GGA-PBEsol run on Fe4Si3Ge [R3], neutral Fe-on-Si antisite, 32-atom cell (remark: doubtful: the moment doesn't fit the electron count, so bands are partly filled on this k-mesh) finished: computed energy separation between the highest filled and lowest empty states = 0.000 eV
GGA-PBE run on Ag, substitutional Ba (Ba_Ag), 12.5% Ba substitution (remark: doubtful: the average over energy may be far from the value at the Fermi level itself, and can even change the other way) finished: density of states within about 0.4 eV of the Fermi energy = 0.321 states/eV per atom
GGA-PBE run on LuSc2N3 [Immm], (010) surface, 6.9 Å film finished: nearest-neighbor distance averaged over all atoms = 2.244 angstrom, slab thickness d between the centres of the outermost atoms = 4.549 angstrom, closest atom–atom distance = 2.222 angstrom
GGA-PBE run on (101̄1) rhombohedral In surface [R3̄m], film thickness 8.6 Å finished: WF = 3.88 eV [measured: In (I4/mmm): work function = 4.12 eV]
PET-OMAD-S (machine-learned potential) run on tetragonal WMo₃ [P4/mmm] finished: formation energy = 0.00 eV atom⁻¹
vdW-DF2 run on orthorhombic PbO [Pmn2₁], free-standing 2D crystal, 2 layers thick finished: cleavage energy E_cl = 0.27 J/m^2
LDA run on MnSb2F12 [P-1], sheet, 1 layer finished: net spin moment = 0.33 Bohr magnetons per atom
HSE06@PBE run on Al2TaNbN4O2 [P1], C substituting for N (site 2 of 4), 25% C finished: computed energy separation between the highest filled and lowest empty states = 2.145 eV, total spin moment per cell = 1 μ_B, maximum spin magnetic moment on a single atom = 0.210 μ_B
GGA-PBEsol run on tetragonal LaCuOSe [P4/nmm], Zr incorporated on the La sublattice (Zr_La), on 1 of 8 sublattice sites finished: cell length a = 3.985 angstrom, c-axis lattice parameter = 8.627 angstrom, ⟨d_NN⟩ (dopant site, 4-fold coordination) = 2.063 angstrom, volumetric strain based on volume per atom = -1.727 %
PBE+D3 run on (112̄0) rhombohedral SnGe₃ surface [R3m], 6.3 Å thick hydrogen-passivated film finished: EA = 3.63 eV
GGA-PBE run on L12 AuCu3 [Pm-3m], neutral Cu vacancy, 32-atom cell, Au-rich (remark: doubtful) finished: formation energy = 0.68 eV
HSE06 run on trigonal PbCdI₄ [P3m1] finished: computed largest gap near E_F = 2.654 eV, computed energy separation between the highest filled and lowest empty states = 2.654 eV
GGA-PBEsol run on CoNiSi [Pnma], (010) surface, 7.3 Å film finished: nearest-neighbor distance averaged over all atoms = 2.266 angstrom, slab thickness d between the centres of the outermost atoms = 5.592 angstrom, closest atom–atom distance = 2.232 angstrom
GGA-PBE run on tetragonal Rb₄F₂BrCl [P4/m] finished: electron effective mass m* = 0.43 m_0
SevenNet-l3i5 (machine-learned potential) run on (112̄0) rhombohedral KScO₂ surface [R3̄m], film thickness 9.6 Å finished: γ_surf = 0.81 J/m^2
LDA run on cubic SrTiO₃, Ni incorporated on the Ti sublattice (Ni_Ti), on 1 of 8 sublattice sites finished: substitution energy E_sub = 8.20 eV
GGA-PBE run on trigonal In₂GaAl₃N₆ [P3m1], Hg incorporated on the Al sublattice (Hg_Al) (site 2 of 3), on 1 of 9 sublattice sites (remark: doubtful: the moment doesn't fit the electron count, so bands are partly filled on this k-mesh) finished: total spin moment per cell = 0.525 μ_B, maximum spin magnetic moment on a single atom = 0.072 μ_B
MACE-MPA-0 (machine-learned potential) run on ZnWO4 [P2/c] finished: volume = 11.6 Å³/atom [measured: volume = 11.03 Å³/atom (diffraction)]
GGA-PBE run on (100) orthorhombic RbHg₂ surface [Imma], film thickness 10.6 Å (remark: doubtful: it includes the strain energy of another functional's geometry) finished: γ_surf = 0.19 J/m^2
LDA run on Sn2Ge4TeSe5 [P1] finished: volume = 23.8 Å³/atom
GGA-PBE run on PtAg [P-6m2] finished: density of states within about 0.4 eV of the Fermi energy = 0.459 states/eV per atom
r²SCAN run on monoclinic Sc₂GeSiO₇ [Cm], N incorporated on the O sublattice (N_O) (site 3 of 5), 14.3% N substitution finished: total spin moment per cell = 1 μ_B
optB88-vdW run on monoclinic InGaPAs [Cm] finished: computed energy separation between the highest filled and lowest empty states = 0.060 eV
GGA-PBE run on (010) monoclinic TiWGa₆ surface [C2/m], film thickness 7.6 Å finished: density of states within about 0.2 eV of the Fermi energy = 0.628 states/eV per atom
GGA-PBEsol run on TaCo2 [Fd-3m], Fe substituting for Co, 1 in 16 finished: density of states within about 0.4 eV of the Fermi energy = 1.373 states/eV per atom, spin polarization near E_F = -11.45 %, maximum spin magnetic moment on a single atom = 1.402 μ_B
GGA-PBE run on ScTi3N4 [Pm-3m], In substituting for Ti, 1 in 12 finished: density of states within about 0.4 eV of the Fermi energy = 0.375 states/eV per atom
SevenNet-0 (machine-learned potential) run on (001) PbCl2-type BaI₂ surface, film thickness 10.6 Å finished: γ_surf = 0.04 J/m^2
HSE06 run on hexagonal Ga₂SeS [P6̄m2], Cd incorporated on the Ga sublattice (Cd_Ga) (next to 1 Ga and 3 S), on 1 of 16 sublattice sites (remark: doubtful) finished: total spin moment per cell = 0.500 μ_B, maximum spin magnetic moment on a single atom = 0.079 μ_B
PET-OMat-S (machine-learned potential) run on Zr₂InC MAX phase [P6₃/mmc], neutral interstitial N atom (Nᵢ), 32-atom cell, chemical potentials of the pure elements finished: formation energy = -0.38 eV
EAM (force field) run on orthorhombic Fe₂CoNi [Pmmm] finished: Voigt–Reuss–Hill shear modulus = 46.16 GPa, Hill-averaged Young's modulus = 124.8 GPa
r2SCAN+D4 run on trigonal Mg₂H₂O₃ [P3̄m1], F incorporated on the O sublattice (F_O) (6-fold site), on 1 of 12 sublattice sites (remark: doubtful) finished: total spin moment per cell = 0.125 μ_B, maximum spin magnetic moment on a single atom = 0.003 μ_B
GGA-PBEsol run on trigonal InBPAs [P3m1], Ge incorporated on the As sublattice (Ge_As), on 1 of 9 sublattice sites finished: density of states within about 0.4 eV of the Fermi energy = 0.108 states/eV per atom